First-principles data

WC run on AuGaSSe [I212121, #24] (remark: doubtful: the gap is so narrow that the bands may be crossed or inverted) finished: theoretical minimum direct energy gap = 0.021 eV
DFT-HSE06 run on Ga2AlBP4 [P3m1, #156], +1.5% (10-10) biaxial strain finished: theoretical minimum direct energy gap = 1.322 eV, E_strain = 5.673 meV atom⁻¹, average in-plane normal stress (+ tensile, − compressive) = 3.262 GPa
HISS run on ordered PbS0.2Se0.6Te0.2 [I4mm, #107] finished: theoretical minimum direct energy gap = 0.910 eV
DFT-r2SCAN run on GaBAs2 [R3m], -0.5% biaxial strain in the (10-10) plane finished: theoretical minimum direct energy gap = 0.580 eV
r2SCAN+D3(BJ) run on Ga3AlPAs3 [Pmm2], -0.75% uniaxial strain along [010] finished: theoretical minimum direct energy gap = 1.475 eV
GW (G0W0@r2SCAN) run on IO2F [Cc, #9] finished: theoretical minimum direct energy gap = 4.061 eV
r2SCAN+SOC run on M-type LuTaO4 [C2/c] finished: theoretical minimum direct energy gap = 4.701 eV
DFT-HSE06 run on In2Ga3P4Sb [R3m], -0.8% biaxial strain in the (0001) plane finished: theoretical minimum direct energy gap = 0.370 eV, E_strain = 1.522 meV atom⁻¹, average in-plane normal stress (+ tensile, − compressive) = -1.270 GPa
DFT-HSE06 run on HgBe4Se2Te3 [R3m, #160] finished: theoretical minimum direct energy gap = 0.963 eV, hole effective mass (harmonic mean over directions) = 0.358 m_e
DD-r2SCANH run on YCd2PO6 [R-3, #148] finished: theoretical minimum direct energy gap = 4.594 eV
HISS run on KIBr2 [P63/mmc, #194] finished: theoretical minimum direct energy gap = 3.454 eV, hole effective mass (harmonic mean over directions) = 1.962 m_e, Voigt–Reuss–Hill shear modulus = 1.24 GPa, Hill Young's modulus E_H = 3.55 GPa, single-crystal elastic constant C11 = 8.68 GPa, single-crystal elastic constant C12 = 5.48 GPa
DFT-HSE06 run on MgGaAlSeS2Te [P1] finished: theoretical minimum direct energy gap = 3.021 eV
GW (G0W0@HSE06) run on ordered In0.25Al0.75P [P-4m2, #115], at 2 gigapascals finished: theoretical minimum direct energy gap = 2.564 eV
revM11 run on La2NbAsO8 [I-4m2, #119], +1% (100) biaxial strain finished: theoretical minimum direct energy gap = 11.66 eV
r2SCAN+D4 run on In3GaAlAs5 [R3m], on the lattice of In3GaAlP5 finished: theoretical minimum direct energy gap = 0.669 eV
revM11 run on CaMgPO4F [C2/c], +3.38% shear strain between [100] and [010] finished: theoretical minimum direct energy gap = 13.56 eV
PBE0 run on Al2CO [R-3m, #166], +1.5% (10-10) biaxial strain finished: theoretical minimum direct energy gap = 2.256 eV
HISS run on hexagonal CdTe finished: theoretical minimum direct energy gap = 1.949 eV [expt.: CdTe (P63mc): band gap = 1.47 eV (film, UV-Vis absorption)]
DFT-HSE06 run on Be4Se3O [P-43m, #215] finished: theoretical minimum direct energy gap = 2.595 eV
mTASK run on ScZnAlO4 [R3m, #160], +2.4% axial strain along [0001] at fixed cross-section finished: theoretical minimum direct energy gap = 4.888 eV
DFT-HSE06 run on Ga7Sb5As2 [R3m, #160] finished: theoretical minimum direct energy gap = 0.179 eV
DFT (LDA) run on LaO2 [C2/m] finished: theoretical minimum direct energy gap = 3.691 eV
DFT-HSE06 run on wurtzite InAs, uniaxial strain ∥ [11-20]: +1% finished: theoretical minimum direct energy gap = 0.389 eV, E_strain = 0.704 meV atom⁻¹, axial stress under uniaxial loading (tensile positive) = 0.794 GPa [expt.: InAs (wurtzite, P63mc): band gap = 0.48 eV (nanostructure, 10 K, polarized photocurrent spectroscopy)]
DFT-HSE06 run on Hf2TiSnC4 [P3m1] finished: theoretical minimum direct energy gap = 1.876 eV, hole effective mass (harmonic mean over directions) = 0.479 m_e
DSH run on SrMg2O3 [Immm, #71] finished: theoretical minimum direct energy gap = 6.492 eV
vdW-DF3-opt1 run on antifluorite Mg2C, +3% biaxial (001) strain at constant perpendicular cell length finished: theoretical minimum direct energy gap = 1.069 eV
DFT-r2SCAN run on CaAg2GeS4 [I222, #23] finished: theoretical minimum direct energy gap = 0.904 eV
DFT-r2SCAN run on Ca2AuO2Br [R-3m, #166], -4.5% biaxial (0001) strain at constant perpendicular cell length finished: theoretical minimum direct energy gap = 3.275 eV
HISS run on Mg5O2Te3 [I-4m2, #119] finished: theoretical minimum direct energy gap = 2.796 eV, hole effective mass (harmonic mean over directions) = 0.506 m_e, Voigt–Reuss–Hill shear modulus = 15.13 GPa, Hill Young's modulus E_H = 41.97 GPa, single-crystal elastic constant C11 = 101.8 GPa, single-crystal elastic constant C12 = 48.74 GPa
DD-RSH-CAM run on ordered AlP0.75As0.25 [P-4m2, #115], -1% (001) biaxial strain finished: theoretical minimum direct energy gap = 2.306 eV
GLLB-SC run on BaSrNF [R3m, #160] finished: theoretical minimum direct energy gap = 4.297 eV
GW (G0W0@r2SCAN) run on ordered Mg0.25Zn0.75S0.5Se0.5 [Amm2, #38] finished: theoretical minimum direct energy gap = 3.188 eV